[rVV10] MnGeSe4 (space group C2/m), ↑↓↑↓ spin stacking of (001) planes: calculated E_gap = 0.0 eV
[HSE06 hybrid DFT] GeO2 (space group C2/m), +1% uniaxial strain along [001], other dimensions held (remark: doubtful): hole conductivity effective mass (directional harmonic mean) = 3.218 m₀
[HSE06 hybrid DFT] Zr4Pd3Au (space group Pm): calculated E_gap = 0.0 eV
[HSE06 hybrid DFT] MgPb3S2SeTe (space group I4mm), +1.6% [110] uniaxial strain: threshold energy for strong absorption (10 per micrometer) = 2.058 eV, R(589 nm) = 41.10 %, n(589 nm) = 4.496, extinction coefficient κ (λ = 589 nm) = 0.571, n(193 nm) = 1.356, extinction coefficient κ (λ = 193 nm) = 1.881
[DFT (PBEsol)] In3GaAl2Sb6 (space group Pm): cell volume per atom = 32 Å³ per atom
[evGW0@r2SCAN] In3Al3P2As4 (space group P3m1): threshold energy for strong absorption (10 per micrometer) = 2.813 eV, R(589 nm) = 28.78 %, n(589 nm) = 3.308, extinction coefficient κ (λ = 589 nm) = 0.139, n(193 nm) = 1.763, extinction coefficient κ (λ = 193 nm) = 2.889
[HSE12s+SOC] SiCl2F3I (space group Cmce), under 0.5 GPa: calculated direct gap E_g,dir = 3.693 eV, hole conductivity effective mass (directional harmonic mean) = 1.297 m₀
[rev-vdW-DF2] YInCl6 (space group C2): threshold energy for strong absorption (10 per micrometer) = 3.812 eV, R(589 nm) = 11.13 %, n(589 nm) = 2.001, extinction coefficient κ (λ = 589 nm) = 0.000, n(193 nm) = 1.288, extinction coefficient κ (λ = 193 nm) = 0.886
[r2SCAN meta-GGA] InGa6N5As2 (space group R3m): cell volume per atom = 15 Å³ per atom
[HSE06+D3] Ga3Se2S (space group P3m1), ε_biax = -0.75% in the (0001) plane: lattice parameter a = 3.675 Å, c-axis length = 24.39 Å, calculated density = 4.647 g/cm^3, nearest-neighbor distance averaged over all atoms = 2.407 Å, minimum first-shell coordination distance d_min of Ga = 2.355 Å, longest Ga bond length in the first coordination shell = 2.457 Å
[DFT (PBEsol)] Ba2SrSn3O9 (space group Cmmm): formation enthalpy = -2.3 eV/atom
[HSE06 hybrid DFT] Ta2CrGe3C6 (space group P3m1): formation enthalpy = 0.4 eV/atom
[DFT (PBEsol)] Ca8Ni3Pb (space group Pm): cell volume per atom = 30 Å³ per atom
[r2SCAN meta-GGA] Pb3CdSnTe5 (space group R3m), ε_biax = -0.8% in the (0001) plane: cell volume per atom = 33 Å³ per atom
[SevenNet-l3i5 (machine-learned potential)] Sc2Cr2CSi2 (space group C2/m) (remark: doubtful: it relaxed to a cell whose proportions differ from the given one's by over 8%): lowest zone-centre optic mode frequency (negative when imaginary) = 130.5 cm-1
[SevenNet-l3i5 (machine-learned potential)] YInRu2O7 (space group Imma) (remark: not the ground state): G_VRH = 63.88 GPa, VRH-averaged elastic modulus E = 170.0 GPa, Hill-averaged Poisson ratio = 0.331, v_L (polycrystal) = 6.232 km s⁻¹, polycrystalline shear wave velocity = 3.133 km s⁻¹, Debye temperature from elastic constants = 456.8 K
[r2SCAN meta-GGA] YInTa2O8 (space group P2): formation enthalpy = -3.1 eV/atom
[DFT-LDA] Sr4Mg4Ga3Sn (space group Pm): electronic DOS in a window of about ±0.4 eV centered on the Fermi energy = 0.609 states/eV per atom
[MACE-MPA-0+D3(BJ) (machine-learned potential)] C5H5ClIN (space group P2_1/m), -2.25% [001] uniaxial strain (remark: doubtful: it relaxed to a cell whose proportions differ from the given one's by over 8%): cell volume per atom = 15 Å³ per atom [lab value: unstrained C5H5ClIN (P21/m): volume 14.63 Å³/atom (295 K, diffraction)]
[LDA (VWN)] Sr2AuSbO6 (space group C2/m): calculated E_gap = 1.9 eV
[HSE06 hybrid DFT] Rb3ClBr2 (space group P-3m1): elastic modulus C33 = 19.54 GPa, elastic modulus C44 = 10.15 GPa, Hill-averaged Poisson ratio = 0.274, v_L (polycrystal) = 2.715 km s⁻¹, polycrystalline shear wave velocity = 1.514 km s⁻¹, Debye temperature from elastic constants = 146.1 K
[r2SCAN meta-GGA] Al2NP (space group Cm) (remark: doubtful: the result may have an error that comes from the set-up or the analysis): first-shell ⟨d⟩ at the Al site = 2.015 Å
[r2SCAN+D3(BJ)] HfPt2Se4Te2 (space group Cm), +2% (001) biaxial strain, out-of-plane dimension fixed: nearest-neighbor distance averaged over all atoms = 2.598 Å, minimum first-shell coordination distance d_min of Te = 2.640 Å, longest Te bond length in the first coordination shell = 2.930 Å
[PET-OMat-S (machine-learned potential)] LaAu2CuGa2 (space group P-3m1) (remark: without LO-TO splitting): maximum zone-center phonon frequency (no LO-TO splitting) = 183 cm-1